Computed values

According to r2SCAN, hexagonal Gd2O3 (P-3m1, trigonal) (ε_biax = -3.6% in the (10-10) plane, all other strains zero) (remark: without LO-TO splitting) has a maximum zone-center phonon frequency (no LO-TO splitting) of 523 cm^-1. In the lab, unstrained Gd2O3 (Ia-3) shows a highest zone-centre phonon of 569 cm⁻¹ (powder, Raman). According to PET-OMat-S (machine-learned potential), AlGa2AsSb2 (I-4m2, tetragonal) (-1% [110] uniaxial strain) (remark: without LO-TO splitting) has a maximum zone-center phonon frequency (no LO-TO splitting) of 235 cm^-1. According to PBEsol, Al2InAs3 (Imm2, orthorhombic) (remark: without LO-TO splitting) has a maximum zone-center phonon frequency (no LO-TO splitting) of 351 cm^-1. At the AM05 level, Ti2ZnN (P63/mmc) (remark: without LO-TO splitting) shows a maximum zone-center phonon frequency (no LO-TO splitting) of 642 cm^-1. According to MACE-MPA-0 (machine-learned potential), Co2BaF6 (P-31m, trigonal) (+2.4% [11-20] uniaxial strain) (remark: without LO-TO splitting) has a maximum zone-center phonon frequency (no LO-TO splitting) of 405 cm^-1. At the PBEsol level, CaGeN (P4/nmm) (+3% uniaxial strain along [001], other dimensions held) (remark: without LO-TO splitting) shows a maximum zone-center phonon frequency (no LO-TO splitting) of 682 cm^-1. According to r2SCAN, PtFe2Mn (I4/mmm, tetragonal) (remark: not the ground state; without LO-TO splitting) has a maximum zone-center phonon frequency (no LO-TO splitting) of 273 cm^-1. At the PET-MAD-S 1.6 (machine-learned potential) level, ordered Hf0.5Ti0.5Au (P4mm, tetragonal) (-2.25% biaxial strain parallel to (001)) (remark: without LO-TO splitting) shows a maximum zone-center phonon frequency (no LO-TO splitting) of 245 cm^-1. At the PBEsol level, Au2Ti (I4/mmm, tetragonal) (uniaxial ε_[100] = +2.4%, ε_⊥ = 0) (remark: without LO-TO splitting) shows a maximum zone-center phonon frequency (no LO-TO splitting) of 219 cm^-1. At the PET-MAD-S 1.6+D3(BJ) (machine-learned potential) level, PS (C2/c, monoclinic) (at p = 3 GPa) (remark: without LO-TO splitting) shows a maximum zone-center phonon frequency (no LO-TO splitting) of 466 cm^-1. According to HSE06, FeCr3Mo2 (R-3m, rhombohedral) (remark: without LO-TO splitting) has a maximum zone-center phonon frequency (no LO-TO splitting) of 358 cm^-1. According to PET-OMat-S+D3(BJ) (machine-learned potential), CdGePAs (I212121, orthorhombic) (remark: without LO-TO splitting) has a maximum zone-center phonon frequency (no LO-TO splitting) of 355 cm^-1. At the PET-OMAD-S (machine-learned potential) level, post-perovskite PtCaO3 (remark: without LO-TO splitting) shows a maximum zone-center phonon frequency (no LO-TO splitting) of 648 cm^-1. At the LDA level, rock-salt CdS (Fm-3m) (-1% biaxial strain in the (110) plane) (remark: without LO-TO splitting) shows a maximum zone-center phonon frequency (no LO-TO splitting) of 167 cm^-1. In experiments on CdS (F-43m), the highest zone-centre phonon is 246 cm⁻¹ (film, 4.1 nm, 100 K, in situ resonant Raman). At the PBEsol level, Mo4CaBaO8 (Amm2, orthorhombic) (uniaxial ε_[001] = +3.6%, ε_⊥ = 0) (remark: without LO-TO splitting) shows a maximum zone-center phonon frequency (no LO-TO splitting) of 594 cm^-1. At the r2SCAN level, Sn2Al4TeS (I-4, tetragonal) (remark: without LO-TO splitting) shows a maximum zone-center phonon frequency (no LO-TO splitting) of 344 cm^-1.